Zr3SSe5 (P3m1), at 1 gigapascals / HSE06+D3(BJ) / atomic volume: 22.8 Å³ per atom
TaCuAl (Imma) / r2SCAN / a: 4.916 Å / length of lattice vector b: 5.048 Å / c-axis lattice parameter: 6.923 Å / density: 10.49 g/cc / mean nearest-neighbour distance: 2.600 Å / mean interatomic distance between copper and its 6 nearest neighbouring atoms: 2.466 Å
silver aluminum sulfide (AgAlS2) (P3m1), biaxially strained by -0.8% in the (11-20) plane / HSE12 / theoretical smallest valence-to-conduction band gap at the same k-point: 3.396 eV [measured: unstrained AgAlS2 (I-42d): band gap 3.13 eV (single crystal, room-temperature gap)]
vanadium disilicide (VSi2) (Fddd) / HISS / atomic volume: 12.2 Å³ per atom [measured: VSi2 (P6422): volume 12.82 Å³/atom (diffraction)]
In3Se2S2 (C2/m), biaxially strained by -3% in the (001) plane / LDA / electronic density of states near the Fermi level (within about 0.2 eV): 0.177 states/eV per atom / strain energy per atom: 15.21 meV per atom / avg. in-plane stress (+ = tension): -3.672 GPa
CuAgAl2S2Se2 (P1) / evGW0@r2SCAN / theoretical smallest valence-to-conduction band gap at the same k-point: 2.381 eV
TiGe2O6 (P-31m) / TM / ΔHf: -2.20 eV/atom
rocksalt cadmium sulfide (Fm-3m), uniaxial strain ∥ [001]: +4.5%, transverse dimensions constant / mBEEF / strain energy per atom: 11.71 meV per atom / stress along the uniaxial loading direction (positive for tension): 4.047 GPa
LaCu4In (F-43m), biaxially strained by +1% in the (001) plane / r2SCAN+D3(BJ) / strain energy per atom: 1.387 meV per atom / avg. in-plane stress (+ = tension): 1.349 GPa
CuPtF6 (R-3), uniaxial strain ∥ [0001]: +2% / r2SCAN / a: 4.894 Å / c-axis lattice parameter: 14.03 Å / density: 6.380 g/cc / mean nearest-neighbour distance: 1.958 Å / shortest Pt–neighbor distance in the first coordination shell: 1.953 Å / longest Pt–neighbour distance in the first coordination sphere: 1.953 Å
ordered Cd0.6Hg0.4S (R3m), uniaxial strain ∥ [0001]: -2% / HSE06 / a: 4.199 Å / c-axis lattice parameter: 50.05 Å / density: 5.860 g/cc / mean nearest-neighbour distance: 2.545 Å / shortest Hg–neighbor distance in the first coordination shell: 2.553 Å / longest Hg–neighbour distance in the first coordination sphere: 2.557 Å
Si3Ge11 (R3m) / AM05 / theoretical band gap Eg: 0.46 eV
α-cobalt (P63/mmc) / PET-OMat-S (machine-learned potential) / atomic volume: 10.8 Å³ per atom [measured: volume 11.08 Å³/atom (diffraction)]
SrLa2Zn3 (P4/mmm) / N12 / atomic volume: 26.9 Å³ per atom
Cu2GeS2Te (Imm2) / PBEsol / G_Hill: 31.56 GPa / VRH Young's modulus: 83.02 GPa / ν_VRH: 0.315 / polycrystalline longitudinal elastic wave velocity vl: 4.689 km s⁻¹ / aggregate shear-wave velocity VS: 2.435 km s⁻¹ / Debye temperature (elastic): 297.2 K
Mg2PdAg (Fm-3m) / PBEsol (remark: without LO-TO splitting) / ω_max(Γ): 273 1/cm
YLu3C2F4 (Cm) / r2SCAN / ΔHf: -2.65 eV/atom
ordered GdP0.75Sb0.25 (Cmmm) / HSE06 / theoretical band gap Eg: 0.00 eV
NbSn (P213) / PBEsol / electronic density of states near the Fermi level (within about 0.2 eV): 0.504 states/eV per atom
GaAl2N3 (I-4m2), biaxially strained by -3% in the (001) plane / PBEsol / theoretical band gap Eg: 2.94 eV [measured: GaAl2N3 (alloy, P63mc): band gap 4.87 eV (film, optical transmittance and reflectance)]
TaAu4 (I4/m) / r2SCAN / electronic density of states near the Fermi level (within about 0.4 eV): 0.612 states/eV per atom
Cs2AuI (R-3m) / PBEsol / G_Hill: 4.49 GPa / VRH Young's modulus: 11.70 GPa / c11: 15.63 GPa / c12: 5.41 GPa / c13: 8.36 GPa
BeCu2BrCl3 (Cm) / r2SCAN / lowest optical phonon frequency at Γ (imaginary shown as negative): 51.89 1/cm
AlGa2PAs2 (I-4m2), +2% uniaxial strain along [100] / LDA / theoretical band gap Eg: 1.15 eV